Calculated properties

Task: estimate the r²SCAN result for Co2B (space group I4/mcm).
Answer: lowest zone-center optical phonon frequency (negative if imaginary) 151.2 1/cm

Q: What does GGA-PBEsol give for Nb₃Ru₆In₂Ga (space group Immm)?
A: The bulk modulus B_0 is 240 GPa.

Q: What does PET-OMat-S (machine-learned potential) give for KZn₄P₃ (space group R-3m)?
A: The average volume per atom is 20.5 Å³ per atom.
In experiments on it, the volume is 20.19 Å³/atom (200 K, diffraction).

Task: estimate the RPA@r2SCAN result for LiTiRuAs (space group F-43m).
Answer: enthalpy of formation -0.62 eV per atom

Task: estimate the HSE result for NaAuZn₂Sn (space group I4mm) (remark: without LO-TO splitting).
Answer: maximum zone-center phonon frequency (no LO-TO splitting) 173 1/cm

Task: estimate the PBEsol0 result for SrMgSe2 (space group R-3m).
Answer: calculated E_gap 3.73 eV

Q: What does r²SCAN give for Pb₃Hg₃SeTe₅ (space group Pmm2)?
A: The volumetric mass density is 6.694 g/cm³, the average distance from each atom to its closest neighbor is 2.916 angstrom, the a-axis length is 4.698 angstrom, the cell length b is 4.791 angstrom, the unit cell dimension c is 21.39 angstrom and the average nearest-neighbor distance at the 4-coordinate Pb site is 3.108 angstrom.

Q: What does HSE06+D3 give for zinc diiodide (ZnI₂) (space group P-3m1)?
A: The lowest zone-center optical phonon frequency (negative if imaginary) is 47.62 1/cm.